Computed values

crystal & space group & case & experiment & theory & remark & result \\
\hline
orthorhombic ZrSe$_{3}$ (zirconium triselenide) & Cmcm & (010) in-plane biaxial strain of -2% & unstrained ZrSe3 (P21/m): band gap 1.1 eV (single crystal, 295 K, optical absorption) & optB88-vdW & doubtful: the gap is so narrow that the bands may be crossed or inverted & calculated band gap 0.08 eV \\
rhombohedral Ga$_{4}$BNP$_{4}$ & R3m & - & - & DFT (r2SCAN) & - & cell volume per atom 16.7 Å3/atom \\